Within HSE06, orthorhombic carbon diselenide (CSe₂) (Pna2₁, no. 33) is found to have a calculated bandgap of 3.0 eV.
Within HSE06, orthorhombic La₄NiO₈ (Cmmm, no. 65) is found to have a mean atomic volume of 14 Å^3/atom.
orthorhombic Bi₂CaO₈Sn (Immm, no. 71) was studied in GGA-PBEsol, where its mean atomic volume equals 14 Å^3/atom.
Within SOGGA, cubic Ni₇Si (Fm3̄m, no. 225) (under uniaxial strain of -2.4% in the [111] direction) is found to have a calculated bandgap of 0.0 eV.
orthorhombic CPbSiSn (Pmm2, no. 25) (lattice parameters set to GeSiCSn values) was studied in r²SCAN, where its density of electronic states g(E) within roughly 0.2 eV on either side of the Fermi level equals 0.194 states/eV per atom.
Within r2SCAN+D3(BJ), orthorhombic CH₃SiNO (Pnma, no. 62) (biaxial ε∥ = +2%, (001) plane) is found to have a mean atomic volume of 12 Å^3/atom.
Within PET-MAD-S 1.6 (machine-learned potential), 4H-germanium (P6₃/mmc, no. 194) (under uniaxial strain of +3% in the [0001] direction) is found to have a mean atomic volume of 24 Å^3/atom. Experimentally, unstrained Ge (Fd-3m) has a volume of 22.63 Å³/atom (diffraction).
RuW3Ni2Ag2Al8 (Fmmm) was studied in r²SCAN, where its ΔEf equals -0.2 eV/atom.
CeScNi2Bi2 (P-4m2) (on the lattice of LaCeNi2Bi2) was studied in r²SCAN, where its magnetic moment equals 0.2 μB/atom.
Within HSE06, monoclinic Mn₆S₄SeTe (Cm, no. 8) (remark: not the ground state) is found to have a calculated bandgap of 1.3 eV.
Within LDA, cubic Fe₃OPt (Pm3̄m, no. 221) (magnetic moments in a 120° arrangement) is found to have a density of electronic states g(E) within roughly 0.2 eV on either side of the Fermi level of 1.475 states/eV per atom, a largest local spin magnetic moment μ_spin of 1.989 μB and a ΔE vs. the FM-start solution of 219.8 meV per Fe atom.
Within HSE06+D3(BJ), C4Te6 (P21/c) is found to have a calculated bandgap of 0.8 eV.
Within r²SCAN, orthorhombic CuGe₂Mn₅ (Amm2, no. 38) is found to have a magnetic moment of 2.3 μB/atom.
Within r²SCAN, Al5Sc3 (Cmmm) is found to have a lowest zone-center optical phonon frequency (negative if imaginary) of 90.69 cm⁻¹.
Within OFR2, monoclinic Li₇Mn₅O₁₂ (P2/m, no. 10) (biaxial ε∥ = -2%, (100) plane) is found to have a density of electronic states g(E) within roughly 0.4 eV on either side of the Fermi level of 0.224 states/eV per atom, a spin polarization near the Fermi level of -99.59 % and a largest local spin magnetic moment μ_spin of 2.308 μB.
Within HSE06, Na3TaO4 (I-42m) is found to have a me* of 0.60 m_e.
Within r²SCAN, HfTi2PdNi3As4 (Pm) is found to have a density of electronic states g(E) within roughly 0.4 eV on either side of the Fermi level of 0.361 states/eV per atom, an arithmetic mean of the Voigt and Reuss shear moduli of 65.74 GPa, a Hill-averaged Young's modulus of 171.6 GPa, a Poisson's ratio from the Hill-averaged bulk and shear moduli of 0.305, a speed of sound (longitudinal, polycrystalline) of 5.306 km/s and a shear sound speed (polycrystalline) of 2.811 km/s.
tetragonal Nb₅Se₂ (I4/mmm, no. 139) was studied in GFN1-xTB (tight binding) (remark: doubtful: it relaxed to a cell whose proportions differ from the given one's by over 8%), where its density of electronic states g(E) within roughly 0.2 eV on either side of the Fermi level equals 1.374 states/eV per atom, its arithmetic mean of the Voigt and Reuss shear moduli equals 44.28 GPa, its Hill-averaged Young's modulus equals 112.6 GPa, its C11 equals 132.6 GPa, its C12 equals 59.30 GPa and its C13 equals 57.13 GPa.
rhombohedral CN₃Ti₂Zr₂ (R3m, no. 160) was studied in HSE06, where its calculated bandgap equals 0.0 eV.
Within LDA, tetragonal CuFePd₆ (P4/mmm, no. 123) is found to have a magnetic moment of 0.5 μB/atom.
LaFe2Ge (P63/mmc) was studied in HSE06 (remark: doubtful: the cell isn't fully relaxed), where its lowest zone-center optical phonon frequency (negative if imaginary) equals 55.03 cm⁻¹.
Within SevenNet-0 (machine-learned potential), cubic Cr₃In (Pm3̄n, no. 223) (remark: without LO-TO splitting) is found to have a highest Γ-point phonon frequency of 281 cm⁻¹.
trigonal Hg₄S₃Te₃Zn₂ (P3m1, no. 156) (1.5 GPa) was studied in Stillinger-Weber (force field), where its mean atomic volume equals 27 Å^3/atom.
trigonal Cu₃In₄Ni₅ (P3m1, no. 156) was studied in r²SCAN, where its density of electronic states g(E) within roughly 0.4 eV on either side of the Fermi level equals 0.536 states/eV per atom.